MgF2 in I4/mmm
functional: hybrid DFT (HSE06)
volume per atom: 19 Å^3/atom
lab value: MgF2 (P42/mnm): volume 10.88 Å³/atom (diffraction)

MnTaNbO6 in P4_2nm, No. 102
functional: r2SCAN+U
volume per atom: 12 Å^3/atom

Cu2Cd(CN)4 in C2/m
functional: DFT (r2SCAN)
volume per atom: 17 Å^3/atom

SrOsSiO5 in C2/c, No. 15
functional: DFT (r2SCAN)
volume per atom: 12 Å^3/atom